NbCoAl (Pnma, #62) was studied in r2SCAN+rVV10, where its mean atomic volume equals 14.2 Å³ per atom.
Within r2SCAN meta-GGA, Mg<sub>4</sub>Zr<sub>5</sub> (I4/mmm, #139) is found to have a mean atomic volume of 22.4 Å³ per atom.
Within DFT (PBEsol), ordered FeSi<sub>1.25</sub>Ge<sub>0.75</sub> (C2, #5) is found to have a mean atomic volume of 15.1 Å³ per atom.
Within r2SCAN meta-GGA, Mo<sub>12</sub>RhPb<sub>3</sub> (Fm-3, #202) is found to have a mean atomic volume of 16.7 Å³ per atom.
Within r2SCAN meta-GGA, calcium titanate-type MgAl<sub>2</sub>O<sub>4</sub> is found to have a mean atomic volume of 8.5 Å³ per atom. As measured, MgAl2O4 (Fd-3m) has a volume of 9.42 Å³/atom (diffraction).
Within DFT (PBEsol), Hf<sub>2</sub>VTa<sub>2</sub>C<sub>5</sub> (Cm, #8) is found to have a mean atomic volume of 11.0 Å³ per atom.
PbCuF<sub>4</sub> (C2/m, #12) was studied in DFT (PBEsol), where its mean atomic volume equals 15.2 Å³ per atom.
Ga<sub>2</sub>Se<sub>5</sub> (C2/m, #12) was studied in DFT-LDA, where its mean atomic volume equals 23.1 Å³ per atom.